Calculated properties

Within GGA-PBE, Ga2Te2S (Cc) is found to have a calculated largest energy gap near the Fermi level of 0.777 eV and a calculated highest occupied to lowest unoccupied eigenvalue gap of 0.777 eV.
In substituting for Al in CoAlO3 (R-3) (1 in 8) was studied in PBEsol0, where its calculated largest energy gap near the Fermi level equals 4.935 eV and its calculated highest occupied to lowest unoccupied eigenvalue gap equals 4.935 eV.
In the lab, CuInS1.5Se0.5 (alloy, I-42d) shows a band gap of 1.3 eV (film, spray pyrolysis). Within PBEsol0, a neutral Se-on-S antisite (Se_S) (site 2 of 2) in monoclinic Cu2 In2 S3 Se1 (#5) (calculated in a cell of 32 atoms) is found to have a calculated largest energy gap near the Fermi level of 1.744 eV and a calculated highest occupied to lowest unoccupied eigenvalue gap of 1.744 eV.
In the lab, Mo2 S3 Se1 (alloy, P63/mmc) shows an optical gap of 1.79 eV (1 layer, photoluminescence). A Ta-for-Mo substitution (Ta_Mo) (site 4 of 4) in monoclinic Mo2 S3 Se1 (#8) (25% Ta substitution) was studied in PBE+D3(BJ), where its calculated largest energy gap near the Fermi level equals 0.395 eV and its calculated highest occupied to lowest unoccupied eigenvalue gap equals 0.000 eV.
LiSrSbS3 (P21/c) was studied in AM05, where its calculated largest energy gap near the Fermi level equals 1.575 eV and its calculated highest occupied to lowest unoccupied eigenvalue gap equals 1.575 eV.
Measurements on TiO2 (P42/mnm) find a band gap of 3.0 eV (rutile). Within HSE, rutile TiO2 (P42/mnm) is found to have a calculated largest energy gap near the Fermi level of 3.382 eV and a calculated highest occupied to lowest unoccupied eigenvalue gap of 3.382 eV.
Experiment gives Ag2O (Pn-3m) a band gap of 1.46 eV. Within HSE, cuprite-type Ag₂O (#224) is found to have a calculated largest energy gap near the Fermi level of 1.387 eV and a calculated highest occupied to lowest unoccupied eigenvalue gap of 1.387 eV.
H substituting for O (site 3 of 4) in KRbAl2Ge2O8 (P3) (4.17% H) was studied in r²SCAN, where its calculated largest energy gap near the Fermi level equals 3.003 eV and its calculated highest occupied to lowest unoccupied eigenvalue gap equals 0.931 eV.